Simulation summary

Crystal	Symmetry	Case	Method	Remark	Result	experiment
face-centered cubic palladium	-	-	r²SCAN	-	λ 0.393; electronic MFP λ_e (T = 300 K) 7.821 nm	-
C54 TiSi2	Fddd	+1.5% uniaxial strain along [010]	PBEsol	-	λ 0.285; electronic MFP λ_e (T = 300 K) 11.70 nm	-
TaW7	Im-3m	-	PBEsol	doubtful	λ 0.212	-
TaNb	Pm-3m, no. 221	with the lattice vectors of TaMo	r²SCAN	-	λ 1.098; electronic MFP λ_e (T = 300 K) 3.539 nm	unstrained TaNb (alloy, Im-3m): electron–phonon coupling constant 0.78 (by McMillan's formula, from measured Tc and Debye temperature)
fcc platinum	-	-	PBEsol	-	λ 0.547; electronic MFP λ_e (T = 300 K) 5.815 nm	electron–phonon coupling constant 0.6 (empirical, from tunnelling, Tc and specific heat)
TiN (titanium nitride)	Fm-3m, no. 225	with the lattice vectors of TiC	r²SCAN	-	λ 0.986; electronic MFP λ_e (T = 300 K) 2.536 nm	-
fluorite-type ScH2	Fm-3m	-	r²SCAN	-	λ 0.317; electronic MFP λ_e (T = 300 K) 8.629 nm	-
K	Im-3m	at 1 GPa	r²SCAN	-	λ 0.060; electronic MFP λ_e (T = 300 K) 101.7 nm	K (Im-3m) at ambient pressure: electron–phonon coupling constant 0.13 (empirical, from tunnelling, Tc and specific heat)
B2 CaCd	Pm-3m, no. 221	-	PBEsol	-	λ 0.329; electronic MFP λ_e (T = 300 K) 10.05 nm	-
rocksalt niobium monocarbide	-	pressurized to 5 GPa	PBEsol	-	λ 0.765; electronic MFP λ_e (T = 300 K) 4.430 nm	NbC (rock salt, Fm-3m) at ambient pressure: electron–phonon coupling constant 0.6 (powder, by McMillan's formula, specific heat and Tc with McMillan formula)
B2 PdCu	Pm-3m, no. 221	biaxial ε_∥ = +3%, (110) plane	PBEsol	-	λ 0.139; electronic MFP λ_e (T = 300 K) 23.84 nm	-
rock-salt LaTe	Fm-3m	-	r²SCAN	-	λ 0.499; electronic MFP λ_e (T = 300 K) 4.875 nm	-